Calculated properties

compound & space group & system & expt. & method & remark & result \\
\hline
In2AlAs2P & Cm & - & - & GGA-PBEsol & without LO-TO splitting & highest zone-center phonon 407 cm⁻¹ \\
NbO (niobium monoxide) & Pm-3m, #221 & -0.5% strain applied along the [111] axis & unstrained NbO (Pm-3m): resistivity 20 μΩ cm (300 K, approximate, NbOx with x 0.98 to 1.02), resistivity 21 μΩ cm (295 K) & r2SCAN meta-GGA & - & resistivity from phonons at 300 K (in the basal plane) 18.36 μΩ cm; resistivity from phonons at 300 K (along c) 18.13 μΩ cm; electron-phonon coupling constant λ 0.519; electrons' mean free path at 300 K 8.234 nm \\
GaAl3SeTe5 & Pm, #6 & - & - & rVV10 & - & density of states within about 0.2 eV of the Fermi level 0.071 states/eV per atom \\
InMnP & P4/nmm, #129 & at the lattice parameters of MgMnP & - & HSE06 hybrid DFT & - & density of states within about 0.2 eV of the Fermi level 0.336 states/eV per atom; spin polarisation near the Fermi level -11.74 %; largest spin moment on one atom 3.752 μB \\
Cs4KCuO2Te & P4/mmm, #123 & - & - & MACE-MPA-0+D3(BJ) (machine-learned potential) & - & elastic constant C44 8.53 GPa; Poisson's ratio (Hill average) 0.304; longitudinal speed of sound in a polycrystal 3.006 km/s; transverse speed of sound in a polycrystal 1.596 km/s; elastic Debye temperature 161.8 K \\
La2AsSe & P4/mmm, #123 & - & - & GGA-PBEsol & - & lowest optical phonon at the zone centre (negative if imaginary) 75.77 cm⁻¹ \\
TaWMoN3 & R3 & - & - & HSE06 hybrid DFT & - & lowest optical phonon at the zone centre (negative if imaginary) 162.9 cm⁻¹ \\
BeZn4S3Te2 & R3m, #160 & - & - & HSE06 hybrid DFT & - & lattice constant a 3.971 Å; lattice constant c 48.95 Å; density 4.635 g/cm³; mean distance to the nearest neighbour 2.394 Å; shortest distance from Zn to its first shell of neighbours 2.324 Å; longest distance from Zn to its first shell of neighbours 2.609 Å \\
CuAgCdSnS4 & I-4, #82 & - & - & HSE06 hybrid DFT & - & formation energy -0.5 eV per atom \\
KLiMgTe2 & I-4m2 & - & - & DFT-LDA & - & hole mass (harmonic mean over directions) 0.661 m_e \\
Mg3CdO4 & Cmmm, #65 & - & - & r²SCAN+rVV10 & doubtful & hole mass (harmonic mean over directions) 1.358 m_e \\
Ta2V3 & Fmmm, #69 & - & - & GGA-PBEsol & without LO-TO splitting & highest zone-center phonon 248 cm⁻¹ \\
MgTl2Cl4 & C2/m, #12 & - & - & GGA-PBEsol & - & volume 26 Å³ per atom \\
Rb2NaLiZn2O4 & Cm & - & - & GGA-PBEsol & - & lowest optical phonon at the zone centre (negative if imaginary) 51.33 cm⁻¹; mean electronic relative permittivity 3.632; long-wavelength refractive index (mean over directions) 1.906 \\
CoP2O6 (cobalt metaphosphate) & P-31m, #162 & at the lattice parameters of CoAs2O6 & - & EV93 & - & magnetic moment 0.3 μB per atom \\
Lu2InSn3O6 & C2/m, #12 & under biaxial strain of -3% in the (010) plane & - & GGA-PBEsol & doubtful & energy relative to the unstrained cell 21.24 meV/atom \\
AlPS3Se & P1 & -0.8% biaxial strain in the (001) plane & - & GGA-PBEsol & - & volume 23 Å³ per atom \\
hexagonal InGaO3 & P63/mmc & +0.75% shear strain between [0001] and [11-20] & - & PET-OMat-S (machine-learned potential) & - & energy relative to the unstrained cell 0.185 meV/atom; shear stress 0.655 GPa \\
EuPtSn2Si & I4mm, #107 & - & - & r2SCAN meta-GGA & - & volume 23 Å³ per atom \\
NiAu2CuSn2 & Immm & +0.75% uniaxial strain along [001] & - & WC & - & density of states within about 0.2 eV of the Fermi level 0.435 states/eV per atom \\
Pd3TeS3Se2 & P3m1 & on the lattice of Pt3TeS3Se2 & - & r²SCAN+D3(BJ) & without LO-TO splitting & highest zone-center phonon 289 cm⁻¹ \\
Al2SeSTe & Cc & - & - & HSE06 hybrid DFT & - & formation energy -0.9 eV per atom \\
TaNbCo10 & C2/m, #12 & - & - & SevenNet-l3i5 (machine-learned potential) & - & formation energy -0.1 eV per atom \\
VRuCoSi3 & R3m, #160 & pressurized to 12 GPa & - & HSE06 hybrid DFT & - & calculated band gap 0.0 eV \\
TaMo2CN2 & Cm, #8 & - & - & GGA-PBEsol & without LO-TO splitting & highest zone-center phonon 690 cm⁻¹ \\
Cs2OsZnC6N6 & Fm-3m, #225 & - & - & MS2 & - & calculated band gap 4.6 eV \\
Ti3In & I4/mmm & +2% uniaxial strain along [001] & - & GGA-PBEsol & - & volume 18 Å³ per atom \\
NaNbO2 & R3m & - & - & vdW-DF-cx & - & hole mass (harmonic mean over directions) 0.699 m_e \\
Lu2TiO5 & C2/c, #15 & - & - & r2SCAN meta-GGA & doubtful & hole mass (harmonic mean over directions) 3.257 m_e \\
ZrMo2N3 & P4/mmm, #123 & - & - & r²SCAN+rVV10 & - & formation energy -0.8 eV per atom \\
LaPtIn3 & I4mm, #107 & - & - & PET-OMAD-S (machine-learned potential) & doubtful: it relaxed to a cell whose proportions differ from the given one's by over 8% & elastic constant C44 33.28 GPa; Poisson's ratio (Hill average) 0.327; longitudinal speed of sound in a polycrystal 3.422 km/s; transverse speed of sound in a polycrystal 1.737 km/s; elastic Debye temperature 200.4 K \\
TlTeS & P1, #1 & - & - & r2SCAN meta-GGA & - & lattice constant a 4.593 Å; lattice constant b 6.871 Å; lattice constant c 7.008 Å; density 6.310 g/cm³; mean distance to the nearest neighbour 2.672 Å; shortest distance from Te to its first shell of neighbours 2.386 Å \\